Calculated properties

1. molybdenum, at 7.5 GPa: vdW-DF-C09 atomic volume 15.1 Å³/atom; vs lab value: Mo (Im-3m) at ambient pressure: volume 15.59 Å³/atom (diffraction)
2. hexagonal nickel antimonide: PBEsol (remark: doubtful) mean magnitude of the group velocity on the Fermi surface 6.133 10⁵ m/s
3. trigonal CaZn2P2 [#164], -1% uniaxial deformation along [0001]: PET-OMat-S (machine-learned potential) atomic volume 19.3 Å³/atom; vs lab value: unstrained CaZn2P2 (P-3m1): volume 19.31 Å³/atom (diffraction)
4. B2 MgSc: r2SCAN atomic volume 23.3 Å³/atom
5. hexagonal TiAgAl2 [#187]: PBEsol elastic stiffness constant C13 71.61 GPa, elastic stiffness constant C33 231.3 GPa, elastic stiffness constant C44 70.60 GPa, Drude plasma energy ħω_p averaged over directions 3.781 eV, bare in-plane plasma frequency ωp,ab 4.397 eV, ωp ∥ c 2.058 eV
6. trigonal AuPd2AgSn2 [#164]: PBEsol mass density 11.87 g/cm^3, mean NN distance 2.731 Å, a-axis length 4.647 Å, unit-cell edge length c 5.647 Å, average of the 6 shortest interatomic distances from the Ag site 2.953 Å
7. trigonal Al3NP2 [#156], +1.6% (11-20) biaxial strain: PBEsol total energy per atom referenced to zero strain 5.168 meV atom⁻¹, average in-plane stress (tensile positive) 3.103 GPa
8. tetragonal TaW2 [#139]: LDA E_form -0.12 eV per atom